Computed values

Crystal & Space group & Case & expt. & Functional & Remark & Calculated VBM–CBM gap [eV] \\
\hline
MoWS4 & Cmm2 & nanosheet, 4 layers & MoWS4 (alloy, P63/mmc): band gap 2.2 eV (1 layer, 300 K, scanning tunnelling spectroscopy) & HSEsol & - & 1.6 \\
Bi4Au3AgCs8 & C2/m & - & - & DFT (r2SCAN) & - & 1.2 \\
CdLiRbS2 & F222 & - & - & evGW0@r²SCAN & - & 3.7 \\
PdSr2 & I4/mcm & (101) facet, 10.1 Å film & - & HSE12s & - & 0.0 \\
AuAg4In & P3m1 & (11-20) surface, 5.9 Å film & - & HSEsol & - & 0.0 \\
AlZn2AgSe4 & I-42m & (100) facet, 11.5 Å film & - & HISS & - & 2.3 \\
WCr2 & - & (001) film, about 13 Å thick, with V for the outermost Cr & - & r²SCAN+SOC & doubtful & 0.0 \\
BiNa3 & P-3c1 & - & BiNa3 (6-layer polytype, P63/mmc): band gap 0.07 eV (film, 4 layers, 4.5 K, scanning tunnelling spectroscopy) & HSE12s+SOC & doubtful: the gap is so narrow that the bands may be crossed or inverted & 0.1 \\
Ag3CsSe2 & C2/m & (100) facet, 7.6 Å film & - & DFT-PBEsol & - & 0.4 \\
V2BaF6 & P-31m & (11-20) facet, 11.0 Å film & - & hybrid DFT (HSE06) & not the ground state & 2.7 \\
Au3BaSi & P4/nmm & - & - & DFT-PBEsol & - & 0.0 \\
Zn2Hg2MgTe5 & R3m & (11-20) facet, 8.9 Å film & - & AM05 & - & 1.6 \\